Compound	Space group	System	Functional	Remark	Result	experiment
hexagonal Co3Ge2	P-6m2	(11-20) facet, 7.7 Å film	PBEsol	-	density of states within about 0.2 eV of the Fermi level 1.100 states/eV per atom; spin polarisation near the Fermi level -38.36 %; largest spin moment on one atom 0.963 μB	-
monoclinic Hf2TiN3	C2/m	neutral hafnium-site vacancy (V_Hf) (site 1 of 2), 36-atom cell	PBE	-	density of states within about 0.4 eV of the Fermi level 0.336 states/eV per atom	-
tetragonal IrPt	P4/mmm	-	PW91	-	density of states within about 0.4 eV of the Fermi level 1.374 states/eV per atom; Drude plasma energy (mean over directions) 8.312 eV; Drude plasma energy (in the basal plane) 8.123 eV; Drude plasma energy (along c) 8.676 eV; resistivity times mean free path, ρλ (mean over directions) 4.066 10⁻¹⁶ Ω m²; resistivity times mean free path, ρλ (in the basal plane) 4.306 10⁻¹⁶ Ω m²	-
tetragonal Fe3Co2Ni	P4/mmm	-	PBE	-	energy of formation -0.02 eV/atom	-
InGaS3	R32	(10-10) surface, 3.7 Å film	PBE+D4	doubtful: it includes the strain energy of another functional's geometry	surface energy 0.30 J/m2	-
orthorhombic Ba3HfTi2O9	Pmm2	neutral hafnium-on-barium antisite defect (Hf_Ba) (site 2 of 2), 30-atom cell	PBE	-	net spin moment of the cell 2 μB; largest spin moment on one atom 0.275 μB	-
tetragonal Ag2InGaTe4	I-4	-	WC	-	bulk modulus 48 GPa	-
monoclinic GaNbO4 (gallium niobate)	C2/m	(110) facet, 3.6 Å film	PBE	doubtful: it includes the strain energy of another functional's geometry	surface energy 0.58 J/m2	-
rhombohedral MgInAlO4	R3m	(11-20) facet, 4.9 Å film	PBEsol	-	electron affinity 3.92 eV	-
monoclinic HfSnS4	P2/m	-	r2SCAN+D3(BJ)	-	volume 22.9 Å³/atom	-
SnO2 (tin dioxide)	-	thin film exposing the (110) face, about 7 Å thick, with Nb for the outermost Sn	PBE	-	work function 5.88 eV	-
rhombohedral Bi2Te2Se	R-3m	2D slab, 3 layers	PBE+D3(BJ)	-	electron affinity 4.62 eV	-
CdSe	Fm-3m	-	PET-OMAD-S (machine-learned potential)	-	shear modulus (Hill average) 30.33 GPa; Young's modulus (Hill average) 78.92 GPa; elastic constant C11 123.9 GPa; elastic constant C12 37.20 GPa; elastic constant C44 23.80 GPa; Poisson's ratio (Hill average) 0.301	CdSe (P63mc): shear modulus 15.3 GPa, Young's modulus 41 GPa (polycrystal, 298 K), Poisson's ratio 0.38 (polycrystal, 295 K, from pulse-echo speeds of sound)
Gd2O3 (gadolinium oxide)	-	thin film exposing the (0001) face, about 12 Å thick, with S for the outermost O	WC	-	largest spin moment on one atom 6.881 μB	-
LiAg2	P2/m	-	PBEsol	-	energy of formation -0.14 eV/atom	-
CdO	-	(001) film, about 12 Å thick, with Sr for the outermost Cd	PBE+D3	-	ionization energy 2.95 eV	-
trigonal W2SSe3	P3m1	neutral sulfur self-interstitial (S_i), 24-atom cell	LDA	-	theoretical widest gap near the Fermi level 0.435 eV; theoretical gap between filled and empty levels 0.435 eV	-
hexagonal diamond silicon	P63/mmc	(11-20) facet, 3.8 Å film, hydrogen-capped	HSE06	-	ionization energy 6.15 eV	-
Fe2PCl	P4mm	sheet, 4 layers	rev-vdW-DF2	-	cleavage energy 0.44 J/m2	-
rhombohedral Ge3Si3N8	R3	gallium at the silicon position (Ga_Si), 1 in 6	HSE06	-	theoretical widest gap near the Fermi level 3.495 eV; theoretical gap between filled and empty levels 0.000 eV; net spin moment of the cell 1 μB; largest spin moment on one atom 0.174 μB	-
tetragonal InGaAl2N4	I-4	(100) facet, 4.5 Å film	r2SCAN	-	electron affinity 3.45 eV	-
Bi (bismuth)	-	thin film exposing the (11-20) face, about 14 Å thick, with Sn for the outermost Bi	PBE	-	work function 4.08 eV	-
Hf2TaNbN4	P-6m2	Na substituting for Hf, 1 in 8	SCAN	-	density of states within about 0.4 eV of the Fermi level 0.278 states/eV per atom	-
trigonal Sn2S3Se	P3m1	phosphorus at the sulfur position (P_S) (site 3 of 3), 1 in 12	r2SCANh	doubtful	theoretical widest gap near the Fermi level 0.679 eV; net spin moment of the cell 1 μB; largest spin moment on one atom 0.122 μB	-